We ran r²SCAN on HgSe in Cmc21 and found that its unit cell dimension a is 4.375 Å, its cell parameter along the b axis is 7.566 Å, its unit cell dimension c is 7.150 Å, its volumetric mass density is 7.845 g/cm³, its average nearest-neighbor distance is 2.675 Å and its average bond length from Hg to its 4 closest atoms is 2.679 Å. When HgSe (tiemannite, F-43m) is measured, the density is 8.266 g/cm³.
We ran r²SCAN on Au₄Mg₃Ca in P4/mmm, #123 and found that its unit cell dimension a is 4.728 Å, its unit cell dimension c is 6.835 Å, its volumetric mass density is 9.792 g/cm³ and its average nearest-neighbor distance is 2.874 Å.
We ran r2SCAN+D3(BJ) on 3R-NbS₂ and found that its unit cell dimension a is 3.333 Å, its unit cell dimension c is 18.19 Å, its volumetric mass density is 4.471 g/cm³, its average nearest-neighbor distance is 2.472 Å and its average bond length from Nb to its 6 closest atoms is 2.472 Å. When it is measured, a = 3.329, c = 17.91 Å (3-layer polytype) and the density is 4.4 g/cm³ (rhombohedral, 298 K).
We ran r²SCAN on CaO in P6₃/mmc, #194 and found that its unit cell dimension a is 3.307 Å, its unit cell dimension c is 5.803 Å, its volumetric mass density is 3.388 g/cm³, its average nearest-neighbor distance is 2.398 Å, its shortest bond length from Ca to its first coordination sphere is 2.398 Å and its maximum first-shell Ca–neighbour separation r_max is 2.398 Å. In the lab, CaO (lime, cubic, Fm-3m) shows a density of 3.3 g/cm³.
When LiKSe in P4/nmm, #129 (at 1.5 GPa) is calculated with PBEsol, the unit cell dimension a is 4.387 Å, the unit cell dimension c is 7.052 Å, the volumetric mass density is 3.059 g/cm³, the average nearest-neighbor distance is 2.809 Å, the shortest bond length from Se to its first coordination sphere is 2.587 Å and the maximum first-shell Se–neighbour separation r_max is 2.587 Å. Measurements on LiKSe (P4/nmm) at ambient pressure find a = 4.517, c = 7.241 Å (diffraction).
We ran r²SCAN on Mn₂B in I4/mcm, #140 and found that its unit cell dimension a is 5.022 Å, its unit cell dimension c is 4.070 Å, its volumetric mass density is 7.811 g/cm³ and its average nearest-neighbor distance is 2.110 Å. When Mn2B (I4/mcm) is measured, a = 5.15, c = 4.21 Å (CuAl2 type (C16)) and the density is 7.2 g/cm³ (CuAl2 type, directly measured, not X-ray, direct density measurement).
When Cd3ZnSe4 in R3m (at 2 GPa) is calculated with HSE06, the unit cell dimension a is 4.207 Å, the unit cell dimension c is 41.55 Å, the volumetric mass density is 5.619 g/cm³, the average nearest-neighbor distance is 2.557 Å, the shortest bond length from Se to its first coordination sphere is 2.440 Å and the maximum first-shell Se–neighbour separation r_max is 2.626 Å.
We ran r²SCAN on Ga₂Te₃ in I4₁md, #109 ((001) plane strained biaxially by -0.75%) and found that its unit cell dimension a is 7.689 Å, its unit cell dimension c is 11.95 Å, its volumetric mass density is 4.910 g/cm³, its average nearest-neighbor distance is 2.599 Å, its shortest bond length from Te to its first coordination sphere is 2.577 Å and its maximum first-shell Te–neighbour separation r_max is 2.676 Å. As measured, unstrained Ga2Te3 (sphalerite, F-43m) has a density of 5.75 g/cm³.
We ran HSE06 on CdBe3S3Se in Pmm2 (-1.5% uniaxial strain along [100]) and found that its unit cell dimension a is 3.557 Å, its cell parameter along the b axis is 3.614 Å, its unit cell dimension c is 10.72 Å, its volumetric mass density is 3.790 g/cm³, its average nearest-neighbor distance is 2.187 Å and its shortest bond length from Cd to its first coordination sphere is 2.499 Å.
When NiGe in P4/nmm, #129 ((110) plane strained biaxially by -3%) is calculated with r²SCAN, the unit cell dimension a is 3.282 Å, the unit cell dimension c is 4.625 Å, the volumetric mass density is 8.768 g/cm³, the average nearest-neighbor distance is 2.273 Å, the shortest bond length from Ni to its first coordination sphere is 2.273 Å and the maximum first-shell Ni–neighbour separation r_max is 2.776 Å.
We ran HSE06 on MgHgTe2 in Pmn21 (at 1 GPa) and found that its unit cell dimension a is 4.585 Å, its cell parameter along the b axis is 9.109 Å, its unit cell dimension c is 6.455 Å, its volumetric mass density is 5.915 g/cm³, its average nearest-neighbor distance is 2.785 Å and its shortest bond length from Hg to its first coordination sphere is 2.815 Å.
When ordered PbSe₀.₂₅Te₀.₇₅ in Cmmm, #65 is calculated with r²SCAN, the unit cell dimension a is 9.117 Å, the cell parameter along the b axis is 12.89 Å, the unit cell dimension c is 4.560 Å, the volumetric mass density is 7.995 g/cm³ and the average nearest-neighbor distance is 3.188 Å.
When K₃BP₂ in C2/c, #15 is calculated with r²SCAN, the unit cell dimension a is 9.336 Å, the cell parameter along the b axis is 8.864 Å, the unit cell dimension c is 9.019 Å, the volumetric mass density is 1.815 g/cm³, the average nearest-neighbor distance is 2.449 Å and the lattice angle β of the conventional cell is 111.3 deg. In the lab, K3BP2 (C2/c) shows a = 9.362, b = 8.894, c = 9.013 Å (on the paper's own axes). In the lab, K3BP2 (monoclinic) shows a density of 1.802 g/cm³ (single crystal, X-ray density).
We ran r²SCAN on LaSF in P-6m2, #187 and found that its unit cell dimension a is 4.138 Å, its unit cell dimension c is 4.030 Å, its volumetric mass density is 5.279 g/cm³, its average nearest-neighbor distance is 2.634 Å and its average bond length from S to its 12 closest atoms is 3.125 Å. Experiment gives LaSF (tetragonal PbFCl type, P4/nmm) a density of 5.581 g/cm³ (X-ray density).
When Al₂NaS₃I in Cm, #8 ((001) plane strained biaxially by -2.25%) is calculated with r²SCAN, the unit cell dimension a is 12.21 Å, the cell parameter along the b axis is 3.669 Å, the unit cell dimension c is 8.086 Å, the volumetric mass density is 2.763 g/cm³, the average nearest-neighbor distance is 2.352 Å and the shortest bond length from Na to its first coordination sphere is 2.737 Å.
When ε-Cu3Sn in Pmmn is calculated with r²SCAN, the unit cell dimension a is 4.280 Å, the cell parameter along the b axis is 5.477 Å, the unit cell dimension c is 4.788 Å, the volumetric mass density is 9.153 g/cm³, the average nearest-neighbor distance is 2.609 Å and the shortest bond length from Sn to its first coordination sphere is 2.704 Å. Measurements on it find a = 4.32, b = 5.49, c = 4.74 Å (diffraction, on the paper's own axes) and a density of 8.9 g/cm³ (orthorhombic Cu3Ti type).